{"formula": "InGa7N8", "sg": "Cm", "xc": "HSE06", "calculated band gap Eg [eV]": 2.7}
{"formula": "arsenopyrite-type RuSbS", "case": "start: HSE06", "xc": "G0W0@HSE06 with spin-orbit coupling", "calculated band gap Eg [eV]": 1.6}
{"formula": "monoclinic arsenic selenide", "sg": "P2_1/c, No. 14", "case": "start: r²SCAN", "xc": "GW (G0W0@r2SCAN)", "calculated band gap Eg [eV]": 2.2, "expt.": "band gap = 1.85 eV"}
{"formula": "double perovskite barium indium tantalate", "xc": "r2SCAN+rVV10", "calculated band gap Eg [eV]": 4.8}
{"formula": "monoclinic samarium niobate", "xc": "HSE06", "remark": "4f levels left out", "calculated band gap Eg [eV]": 5.3, "expt.": "band gap = 4.95 eV (monoclinic fergusonite, powder, UV-vis diffuse reflectance)"}
{"formula": "Sr15CaSn16O48", "sg": "I-42m, No. 121", "xc": "HSE06", "calculated band gap Eg [eV]": 3.6}
{"formula": "LaSbO4 (lanthanum orthoantimonate)", "sg": "C2/c, No. 15", "xc": "HSE06", "calculated band gap Eg [eV]": 4.3}
{"formula": "Nd4C2O", "sg": "R-3m, No. 166", "xc": "r2SCAN+D4", "remark": "4f levels left out", "calculated band gap Eg [eV]": 0.0}
{"formula": "Ca2YSbO6", "sg": "R-3", "xc": "DD-r2SCANH with spin-orbit coupling", "calculated band gap Eg [eV]": 7.2}
{"formula": "Ba3CaP2Br2", "sg": "Cm, No. 8", "xc": "HSE06", "calculated band gap Eg [eV]": 2.0}
{"formula": "Li2BeCl4", "sg": "Pnma, No. 62", "xc": "DD-r2SCANH", "calculated band gap Eg [eV]": 9.8}
{"formula": "Ba3Sc(CO3)F7", "sg": "Cmcm", "xc": "HSE06", "calculated band gap Eg [eV]": 7.2}
{"formula": "BeIn32As28P4", "sg": "R3m, No. 160", "case": "spin-unpolarized", "xc": "r2SCAN+rVV10", "calculated band gap Eg [eV]": 0.0}
{"formula": "CdTiTeO6", "sg": "P312, No. 149", "xc": "HSE06", "calculated band gap Eg [eV]": 3.9}
{"formula": "thortveitite-type calcium pyroarsenate", "sg": "C2/m, No. 12", "xc": "HSE06", "calculated band gap Eg [eV]": 5.8}
{"formula": "Ca3GaAs3", "sg": "Pnma", "xc": "HSE06", "calculated band gap Eg [eV]": 1.0}
{"formula": "full-Heusler Li2TlBi", "xc": "HSE06", "remark": "without spin-orbit coupling", "calculated band gap Eg [eV]": 0.0}
{"formula": "TlZnScS3", "sg": "Cmcm", "xc": "HSE06 with spin-orbit coupling", "calculated band gap Eg [eV]": 2.4}
{"formula": "CaCu", "sg": "Pnma, No. 62", "case": "spin-unpolarized", "xc": "r2SCAN+rVV10", "calculated band gap Eg [eV]": 0.0}
{"formula": "ZrAu3", "sg": "Pmmn", "xc": "r²SCAN", "calculated band gap Eg [eV]": 0.0}
{"formula": "Cd3In2Te6", "sg": "R3, No. 146", "xc": "HSE06", "calculated band gap Eg [eV]": 1.4, "expt.": "Cd3In2Te6 (phase not stated): band gap = 1.3 eV (single crystal)"}
{"formula": "TaTe2Cl6", "sg": "P-1", "xc": "r2SCAN+rVV10", "calculated band gap Eg [eV]": 1.0}
{"formula": "Sc4GeN3", "sg": "P6_3/mmc, No. 194", "xc": "HSE06", "calculated band gap Eg [eV]": 0.0}
{"formula": "Zr3N4 (zirconium(IV) nitride)", "sg": "Cmcm, No. 63", "xc": "r²SCAN", "calculated band gap Eg [eV]": 0.2, "expt.": "Zr3N4 (phase not stated): band gap = 2.2 eV (approximate value)"}